Calculations on O [Cmcm] with r²SCAN+D3(BJ) (remark: doubtful) yield a unit cell dimension a of 7.502 Å, a lattice constant b of 4.109 Å and an avg. NN distance r_NN of 1.203 Å.
With r²SCAN, we obtain for ordered K₀.₅Na₀.₅BaBr₃ [R3] (biaxially strained by +1.5% in the (0001) plane) a unit cell dimension a of 8.176 Å, a lattice constant c of 20.66 Å, a volumetric mass density of 3.400 g/cc, an avg. NN distance r_NN of 3.098 Å, a min. Ba–1NN distance of 3.205 Å and a longest Ba bond length in the first coordination shell of 3.278 Å.
Calculations on ordered Cd₀.₂Hg₀.₈Se₀.₄Te₀.₆ [I4̄m2] with r²SCAN yield a unit cell dimension a of 4.561 Å, a lattice constant c of 31.76 Å, a volumetric mass density of 7.317 g/cc and an avg. NN distance r_NN of 2.757 Å.
Calculations on Al₃Co₂Ru [P4/mmm] with r²SCAN yield a unit cell dimension a of 2.889 Å, a lattice constant c of 8.620 Å, a volumetric mass density of 6.920 g/cc and an avg. NN distance r_NN of 2.487 Å.
Calculations on In₂VNb₅ [I4/mmm] with r²SCAN yield a unit cell dimension a of 4.759 Å, a lattice constant c of 12.92 Å, a volumetric mass density of 8.454 g/cc and an avg. NN distance r_NN of 2.829 Å.
Calculations on Bi₂CoO₆ [P3̄1m] with r²SCAN yield a unit cell dimension a of 5.454 Å, a lattice constant c of 4.386 Å and a volumetric mass density of 8.418 g/cc.
With r²SCAN, we obtain for InAl2PAs2 [I-4m2] (-2% uniaxial strain along [110]) a unit cell dimension a of 4.033 Å, a lattice constant c of 17.38 Å, a volumetric mass density of 4.108 g/cc, an avg. NN distance r_NN of 2.453 Å, a min. In–1NN distance of 2.600 Å and a longest In bond length in the first coordination shell of 2.600 Å.
Calculations on InAl4P4As [R3m] with r²SCAN yield a unit cell dimension a of 3.960 Å, a lattice constant c of 48.57 Å, a volumetric mass density of 3.184 g/cc and an avg. NN distance r_NN of 2.395 Å.
As measured, TaInO4 (wolframite, P2/c) has a = 4.826, b = 5.775, c = 5.155 Å (powder XRD, on the paper's own axes). With HSE, we obtain for monoclinic TaInO₄ (biaxially strained by -0.5% in the (001) plane) a unit cell dimension a of 4.813 Å, a lattice constant b of 5.769 Å, a lattice constant c of 5.186 Å, a volumetric mass density of 8.299 g/cc, an avg. NN distance r_NN of 1.958 Å and a min. In–1NN distance of 2.124 Å.
With r²SCAN+D3(BJ), we obtain for In₂BiSbTe₆ [Pm] a unit cell dimension a of 7.434 Å, a lattice constant b of 4.300 Å, a lattice constant c of 10.53 Å, a volumetric mass density of 6.740 g/cc, an avg. NN distance r_NN of 2.964 Å and a β angle of the conventional unit cell of 103.8 deg.
Calculations on MoV₂TaSe₆ [R3] (at 5 GPa) with r²SCAN (remark: doubtful) yield a unit cell dimension a of 6.271 Å, a lattice constant c of 17.40 Å, a volumetric mass density of 7.168 g/cc, an avg. NN distance r_NN of 2.524 Å and a mean Se-site bond distance (CN = 4) of 2.550 Å.
With r²SCAN+D3(BJ), we obtain for ScClI2 [Cm] a unit cell dimension a of 13.74 Å, a lattice constant b of 4.413 Å, a lattice constant c of 6.084 Å, a volumetric mass density of 3.322 g/cc, an avg. NN distance r_NN of 2.502 Å and an average distance from Cl to the nearest atom of 2.270 Å.
With r²SCAN, we obtain for Nb₇Ta₂ [C2/m] (biaxially strained by +1% in the (100) plane) a unit cell dimension a of 13.45 Å, a lattice constant b of 4.715 Å, a lattice constant c of 5.543 Å, a volumetric mass density of 10.31 g/cc, an avg. NN distance r_NN of 2.804 Å and a min. Nb–1NN distance of 2.780 Å.
Calculations on PtRuO₄ [Cmmm] (at 2 GPa) with r²SCAN yield a unit cell dimension a of 6.364 Å, a lattice constant b of 6.373 Å, a lattice constant c of 3.129 Å, a volumetric mass density of 9.425 g/cc, an avg. NN distance r_NN of 1.957 Å and a min. Ru–1NN distance of 1.937 Å.
Calculations on SnCeMg [I4/mmm] with GGA-PBEsol yield a unit cell dimension a of 4.426 Å, a lattice constant c of 16.10 Å, a volumetric mass density of 5.964 g/cc, an avg. NN distance r_NN of 3.110 Å, a min. Sn–1NN distance of 3.075 Å and a longest Sn bond length in the first coordination shell of 3.211 Å.
With r²SCAN, we obtain for AlZnIrTi [F4̄3m] (uniaxial [111] strain of -2%) a unit cell dimension a of 6.098 Å, a volumetric mass density of 9.742 g/cc, an avg. NN distance r_NN of 2.588 Å, a min. Al–1NN distance of 2.584 Å, a longest Al bond length in the first coordination shell of 2.659 Å and a mean transverse strain ε_trans of 0.462 %.